| Crystal | Symmetry | Theory | Bulk elastic modulus [GPa] | lab value |
|---|---|---|---|---|
| rhombohedral Ca₂PCl | R3̄m, No. 166 | DFT-r2SCAN | 39 | - |
| trigonal beryllium molybdenum oxide (Be₃₅MoO₃₆) | P3m1, No. 156 | DFT-r2SCAN | 220 | - |
| trigonal manganese chloride (MnCl₂) | P3̄m1, No. 164 | DFT-r2SCAN | 15 | MnCl2 (R-3m): bulk modulus 17.8 GPa |
| Sc3MgIn | I4mm | r²SCAN+rVV10 | 62 | - |
| Ti3W2MoB4 | Amm2 | DFT-r2SCAN | 267 | - |
| tetragonal Zn₅Se₄S | I4̄, No. 82 | r²SCAN+rVV10 | 70 | - |
| tetragonal yttrium bismuth oxide (Y₄Bi₂O) | I4/mmm, No. 139 | DFT-r2SCAN | 72 | - |
| monoclinic mercury zinc oxide (HgZn₃O₄) | Pm, No. 6 | DFT-r2SCAN | 130 | - |
| monoclinic zinc aluminum oxide (ZnAl₁₀O₁₆) | Cm, No. 8 | DFT-r2SCAN | 211 | - |
| orthorhombic lanthanum zinc oxide (La₂ZnO₄) | Cmce, No. 64 | DFT-r2SCAN | 135 | - |
| rhombohedral Rb₂Sn(OH)₆ | R3̄, No. 148 | r²SCAN+rVV10 | 37 | - |
| Cu6Sn5 | C2/c | DFT (LDA) | 107 | bulk modulus 84.4 GPa (ultrasonic pulse-echo) |
| YIrSi | Pnma | r²SCAN+rVV10 | 156 | - |
| monoclinic rhodium gallium silicide (Rh₄GaSi₃) | Pm, No. 6 | DFT-r2SCAN | 201 | - |
| RhPt2 | I4/mmm | DFT-r2SCAN | 251 | - |
| triclinic Rh₃Ge₂Si | P1, No. 1 | DFT-r2SCAN | 80 | - |
| hexagonal tungsten phosphide (WP) | P6̄m2, No. 187 | DFT-r2SCAN | 255 | - |
| cubic Hf-Pd-Al compound Hf₆Pd₇Al₁₆ | Fm3̄m, No. 225 | DFT-r2SCAN | 143 | - |
| hexagonal La-Cu-Sn compound LaCu₅Sn | P6₃/mmc, No. 194 | DFT-r2SCAN | 108 | - |
| hexagonal Y-Mg-Au compound YMgAu | P6̄2m, No. 189 | DFT-r2SCAN | 77 | - |
| CaY2O4 | Pnma | DFT-r2SCAN | 104 | - |
| Bi7Zn16AlV8O48 | P1 | DFT-r2SCAN | 80 | - |
| monoclinic La₃SbO₃ | C2/m, No. 12 | DFT-r2SCAN | 86 | - |
| rhombohedral yttrium boride (YB) | R3̄m, No. 166 | DFT-r2SCAN | 82 | - |